Task: estimate the GGA-PBEsol result for LaSc2AlN4 (P2/m).
Answer: V/N 12.6 Å3/atom

Task: estimate the PBE+U result for GdZrPt6 (P63/mmc).
Answer: lattice parameter a 5.795 angstrom and lattice parameter c 9.493 angstrom

Q: What does GGA-PBEsol give for Ni20B6Sn3 (Fm-3m) (under uniaxial strain of +3% in the [111] direction) (remark: doubtful)?
A: The V/N is 10.3 Å3/atom.
When unstrained Ni20B6Sn3 (Fm-3m) is measured, the volume is 10.26 Å³/atom (diffraction).

Q: What does GGA-PBEsol give for PtPd2CoSi4 (Pm)?
A: The V/N is 13.8 Å3/atom.

Q: What does SevenNet-0 (machine-learned potential) give for Pt2Pd2GeSi3 (Pm)?
A: The V/N is 15.7 Å3/atom.

Q: What does rVV10 give for ferric bromide (FeBr3) (R-3) (-1.2% isotropic strain within the (0001) plane)?
A: The largest local magnetic moment (spin contribution) is 3.592 Bohr magnetons, the E_strained − E_unstrained is 1.354 meV per atom and the average in-plane stress (tensile positive) is -0.684 GPa.
As measured, unstrained FeBr3 (R-3) has an ordered moment of 4.9 μB (single crystal, for Fe, 4.8 K, single-crystal neutron diffraction).

Q: What does GGA-PBEsol give for CoPdSi2 (P21) (+1% isotropic strain within the (001) plane)?
A: The maximum first-shell Co–neighbour separation r_max is 2.902 angstrom and the out-of-plane strain ε⊥ for the (001) orientation is -1.202 %.

Task: estimate the GGA-PBE result for NaSn3 (Pm-3m) (remark: doubtful).
Answer: Fermi velocity averaged over the Fermi surface 7.112 10⁵ m/s

Q: What does RPBE give for barium aluminum tantalate (Ba2AlTaO6) (P4/mmm) (remark: doubtful)?
A: The me* is 0.43 m_e.

Q: What does PBE+D3 give for rutile stannic oxide (+2% isotropic strain within the (001) plane) (remark: without LO-TO splitting)?
A: The highest-frequency Γ mode without LO–TO splitting is 668 1/cm.
As measured, unstrained SnO2 (rutile, P42/mnm) has a highest zone-centre phonon of 777 cm⁻¹ (single crystal, B2g mode).

Q: What does r²SCAN give for WMoTe4 (P-6m2) (at 4 GPa)?
A: The calculated bandgap energy is 0.65 eV.

Q: What does GGA-PBE give for InGaAl2N4 (P3m1) ((0001) biaxial strain, ε∥ = +2%, ε⊥ = 0)?
A: The average nearest-neighbor distance is 1.962 angstrom, the distance from aluminum to the closest atom in its first coordination shell is 1.895 angstrom and the maximum first-shell Al–neighbour separation r_max is 1.993 angstrom.

Q: What does HSE03 give for Cu2InGaO4 (P-3m1)?
A: The calculated Eg (direct) is 2.521 eV.

Q: What does LDA give for a 2D slab of TiSeTe?
A: The EA is 5.64 eV.

Task: estimate the PET-OMAD-S (machine-learned potential) result for Na2InCl3 (P-3m1).
Answer: stiffness matrix element C44 16.43 GPa

Task: estimate the LDA result for alpha-germanium monotelluride (R3m) (under uniaxial strain of +0.5% in the [11-20] direction).
Answer: V/N 26.1 Å3/atom
Measurements on unstrained GeTe (Fm-3m) find a volume of 27.16 Å³/atom (diffraction).